At the r2SCAN+rVV10 level, ordered Sr₀.₂Ca₀.₈NiBN in P4/n, tetragonal shows a formation enthalpy of -0.97 eV/atom. According to DFT-r2SCAN, cubic double perovskite barium magnesium tungstate has a bulk modulus K of 135 GPa. Experimentally, it has a bulk modulus of 137 GPa (powder, high-pressure equation of state).